Computed values

Formula, Symmetry, Case, Functional, Remark, Result, lab value
cubic potassium bismuthide, Fm-3m, -, r²SCAN, -, volume 39.8 Å³ per atom, K3Bi (P63/mmc): volume = 45.17 Å³/atom (diffraction)
MgO, Fm-3m, "-3.6% biaxial strain in the (111) plane, other dimensions held", WC, -, calculated smallest direct gap 5.221 eV, unstrained MgO (Fm-3m): band gap = 7.8 eV (direct)
tetragonal Ti-Ag-Al compound TiAgAl, I4mm, -, GGA-PBEsol, -, elastic constant C13 96.63 GPa; elastic constant C33 165.6 GPa; elastic constant C44 85.81 GPa; Drude plasma energy (mean over directions) 3.746 eV; Drude plasma energy (in the basal plane) 3.892 eV; Drude plasma energy (along c) 3.433 eV, -
TiTaC2, P4/mmm, on the lattice of ZrTaC2, r²SCAN, -, resistivity at 300 K 34.1 μΩ cm, -
antifluorite rubidium sulfide, -, -, WC, -, volume 37.9 Å³ per atom, volume = 37.31 Å³/atom (diffraction)
rock-salt LaS, Fm-3m, -, r²SCAN, -, "elastic constant C44 25.28 GPa; Drude plasma energy (mean over directions) 5.830 eV; resistivity times mean free path, ρλ (mean over directions) 11.28 10⁻¹⁶ Ω m²; Poisson's ratio (Hill average) 0.284; longitudinal speed of sound in a polycrystal 5.047 km/s; transverse speed of sound in a polycrystal 2.772 km/s", -
antifluorite Li2Te, Fm-3m, +1.2% uniaxial strain along [111], HSE, -, calculated smallest direct gap 3.888 eV, -
tetragonal Ir-Cu compound IrCu, P4/mmm, -, GGA-PBE, without LO-TO splitting, top optical phonon 237 cm⁻¹, -